Computed values

Within PBE, BaSnZr2O6 in Pmm2 (biaxially strained by -3.6% in the (010) plane) is found to have a lattice constant a of 4.048 Å, a lattice parameter b of 8.644 Å, a c-axis lattice parameter of 4.124 Å, a mass per unit volume of 6.152 g/cm³, a mean nearest-neighbour (NN) spacing of 2.157 Å and a d_min(Sn–first shell) of 2.363 Å.

PtSnWS6 in P3m1 was studied in rev-vdW-DF2, where its mean density of states in a window of roughly ±0.2 eV centred on EF equals 0.165 states/eV per atom.

Within PET-OMat-S (machine-learned potential), HfTi6C7 in R-3m is found to have an E_form of -0.86 eV atom⁻¹.

ZnAuAlO4 in R3m was studied in PBEsol, where its lattice constant a equals 3.320 Å, its c-axis lattice parameter equals 24.94 Å, its mass per unit volume equals 7.392 g/cm³ and its mean nearest-neighbour (NN) spacing equals 1.955 Å.

FeCoPt3Ni3 in Pmm2 was studied in PET-OMat-S (machine-learned potential), where its E_form equals -0.12 eV atom⁻¹.

MgCd2ZnO4 in R3m was studied in SevenNet-0 (machine-learned potential), where its bulk modulus K equals 102 GPa.

AlB6N7 in Fmm2 (pressurized to 4 GPa) was studied in r²SCAN+D3(BJ), where its CBM effective mass equals 0.48 m_0.

Within vdW-DF2, Au4C2N3F3 in P-62m is found to have an E_form of 0.39 eV atom⁻¹.

Within r²SCAN, CoAl2 in P-3m1 (remark: without LO-TO splitting) is found to have a maximum zone-center phonon frequency (no LO-TO splitting) of 358 cm^-1.

In4Al3P3As4 in R3m (+1% biaxial strain in the (0001) plane, other dimensions held) was studied in PBEsol, where its reciprocal of the direction-averaged inverse hole effective mass equals 0.131 m_0, its E(ε) − E(0) equals 2.395 meV per atom and its direction-averaged in-plane stress σip (positive for tension) equals 1.550 GPa.

Within HSE06@PBE, wurtzite zinc telluride in P63mc is found to have a calculated energy band gap of 2.25 eV. Experiment gives ZnTe (P63mc) a band gap of 2.3 eV (nanostructure, micro-photoluminescence of single nanowires at room temperature).

Within PBEsol, C5SiN8 in I-4 is found to have a mass per unit volume of 3.732 g/cm³, a mean nearest-neighbour (NN) spacing of 1.466 Å, a lattice constant a of 5.624 Å, a c-axis lattice parameter of 5.634 Å and a C-site bond length averaged over the 4 nearest neighbours of 1.494 Å.

Within MEAM (force field), cubic titanium monocarbide is found to have a volume per atom of 10.8 Å³/atom. Measurements on it find a volume of 10.13 Å³/atom (diffraction).

Within PBE+D3(BJ), WTiS3Te in P3m1 is found to have an E_form of -0.91 eV atom⁻¹.

Within SCAN, Sc3InN4 in P21/m (-1.5% uniaxial deformation along [100]) is found to have a CBM effective mass of 0.48 m_0.

RuNiAl2 in P4/mmm (biaxially strained by -0.8% in the (001) plane) was studied in LAK, where its mean density of states in a window of roughly ±0.2 eV centred on EF equals 0.335 states/eV per atom, its mean carrier speed at the Fermi energy equals 5.465 10⁵ m/s, its E(ε) − E(0) equals 1.780 meV per atom and its direction-averaged in-plane stress σip (positive for tension) equals -2.867 GPa.